Computed values

crystal; symmetry; experiment; method; calculated bandgap [eV]
cubic perovskite LaScO3; Pm-3m; LaScO3 (Pnma): band gap 6.0 eV (onset of optical conductivity); GW (G₀W₀@PBEsol); 3.96